Simulation summary

Crystal & Space group & Case & Method & Remark & Result & measured \\
\hline
Pd3Fe & Fm-3m & - & vdW-DF & doubtful: it includes the strain energy of another functional's geometry & ΔE_f -0.04 eV atom⁻¹ & Pd3Fe (Pm-3m): formation enthalpy -63.99 kJ/mol (high-temperature direct synthesis calorimetry) \\
CGa2S & P3m1, #156 & ε_biax = +2.4% in the (10-10) plane & DFT (PBEsol) & - & strain energy E_s 10.05 meV per atom; mean in-plane normal stress in the tension-positive convention 4.112 GPa & - \\
ClNNb & Pmn2_1, #31 & - & r2SCAN+D3(BJ) & - & cell volume per atom 18.6 Å³/atom & - \\
O6Sr2TiZr & P4/mmm, #123 & - & DFT (PBEsol) & - & ΔE_f -3.27 eV atom⁻¹ & - \\
thortveitite-type In2Ge2O7 & C2/m & -1.2% uniaxial strain along [001] & PBE+D3 & - & m_e* 0.24 m_e & - \\
GaAlAsSb & R3m & - & DFT (PBE) & - & cell volume per atom 26.7 Å³/atom & - \\
Mn6ScSi3Sn3 & P-6m2, #187 & - & PET-OMat-S (machine-learned potential) & - & frequency of the lowest Γ-point optical mode (negative values denote imaginary frequencies) 94.33 1/cm & - \\
Li4N2Sr & I4_1/amd, #141 & (001) plane strained biaxially by -1.5%, remaining dimensions unchanged & DFT (PBEsol) & - & direction-averaged hole mass m_h (harmonic mean) 4.180 m_e; strain energy E_s 3.332 meV per atom; mean in-plane normal stress in the tension-positive convention -2.296 GPa & - \\
MoSe2Te2V & - & two-dimensional (2D) nanosheet & DFT (PBE) & doubtful & vacuum work function 5.04 eV & - \\
Sb2Te3 (antimony telluride) & R-3m, #166 & ε_biax = -0.5% in the (0001) plane & PBE+D3(BJ) & - & frequency of the lowest Γ-point optical mode (negative values denote imaginary frequencies) 52.01 1/cm & - \\
Si5C2Ge3 & I-4m2 & +3% biaxial strain in the (001) plane, other dimensions held & DFT (PBE) & - & density of electronic states g(E) within roughly 0.2 eV on either side of the Fermi level 0.090 states/eV per atom; strain energy E_s 19.83 meV per atom; mean in-plane normal stress in the tension-positive convention 6.185 GPa & - \\
Cl8ScTa & P2, #3 & ε_biax = +1% in the (001) plane & PBE+D3(BJ) & - & calculated VBM–CBM gap 2.06 eV & - \\
PbSnO3 & Amm2 & - & DFT-LDA & - & cell volume per atom 13.3 Å³/atom & PbSnO3 (Fd-3m): volume 15.39 Å³/atom (diffraction) \\
Co6TaV & P-6m2, #187 & under 4 GPa pressure & DFT (PBEsol) & - & cell volume per atom 10.8 Å³/atom & - \\
InBiS & P3m1 & - & DFT (PBEsol) & - & ΔE_f -0.18 eV atom⁻¹ & - \\
Al6AsP5 & P-4m2, #115 & - & GFN1-xTB (tight binding) & - & single-crystal elastic constant C44 47.07 GPa & - \\
CaCo2Ga3 & Cmcm, #63 & - & DFT (PBE) & - & magnetic moment per atom 0.00 Bohr magnetons per atom & - \\
CN3Ti8 & C222, #21 & ε_biax = +1% in the (001) plane & GFN1-xTB (tight binding) & - & cell volume per atom 12.5 Å³/atom & - \\
Nb2C & Pnma & +2.25% biaxial strain in the (001) plane & DFT (PBEsol) & - & longest center-to-vertex distance in the C coordination polyhedron 2.246 angstrom; strain perpendicular to the (001) plane -1.523 % & - \\
Co3NiSi8 & C2/m, #12 & -0.5% strain applied along the [010] axis & PET-OMAD-S (machine-learned potential) & - & cell volume per atom 12.5 Å³/atom & - \\
CdLi & Pm-3m, #221 & - & PET-OMat-S (machine-learned potential) & - & ΔE_f -0.27 eV atom⁻¹ & - \\
CoSi2 (cobalt disilicide) & I4/mmm, #139 & - & DFT (r2SCAN) & doubtful: it includes the strain energy of another functional's geometry & energy relative to the Cmce phase 368.9 meV per atom & - \\
NiAs-type chromium monotelluride & - & (11-20) plane strained biaxially by +2.4%, remaining dimensions unchanged & BLYP & - & density of electronic states g(E) within roughly 0.2 eV on either side of the Fermi level 0.704 states/eV per atom; spin polarisation in the vicinity of the Fermi level 35.35 %; maximum site-projected spin moment 3.436 Bohr magnetons & unstrained CrTe (NiAs type, P63/mmc): ordered moment 2.45 μB (for Cr) \\
SmPd2Ga2 & I4/mmm & -0.8% uniaxial strain along [100] & DFT (r2SCAN) & doubtful: the cells may be in different spin or electronic states, so their differences needn't come from the stated change & magnetic moment per atom 1.21 Bohr magnetons per atom & - \\
ScTaO4 (scandium tantalate) & P-4m2, #115 & - & GW (G₀W₀@PBE) & - & calculated smallest direct gap 4.214 eV & - \\
Ba2CaWO6 & Fm-3m & -1.6% biaxial strain in the (001) plane & PET-MAD-S 1.6 (machine-learned potential) & - & strain energy E_s 7.043 meV per atom; mean in-plane normal stress in the tension-positive convention -4.887 GPa & - \\
K2HgTiTe4 & I-42m & -3% biaxial strain in the (001) plane & MACE-MPA-0+D3(BJ) (machine-learned potential) & - & strain energy E_s 6.323 meV per atom; mean in-plane normal stress in the tension-positive convention -1.056 GPa & - \\
B2GaN3 & Cmcm, #63 & - & r2SCAN+rVV10 & - & direction-averaged hole mass m_h (harmonic mean) 0.801 m_e & - \\
Ga3N4Y & Pmmm, #47 & at the lattice parameters of YIn3N4 & RPBE & doubtful & density of electronic states g(E) within roughly 0.2 eV on either side of the Fermi level 0.137 states/eV per atom & - \\
GeSiW & I4mm, #107 & - & PET-OMat-S (machine-learned potential) & - & single-crystal elastic constant C44 143.1 GPa & - \\
alpha-silicon nitride & P31c, #159 & ε_biax = +0.8% in the (10-10) plane & GFN1-xTB (tight binding) & - & calculated VBM–CBM gap 4.77 eV & unstrained Si3N4 (P31c): optical gap 5.6 eV (powder, diffuse reflectance edge) \\
Ga2InSb3 & P3m1, #156 & under 1.5 GPa pressure & PET-MAD-S 1.6 (machine-learned potential) & - & cell volume per atom 30.0 Å³/atom & - \\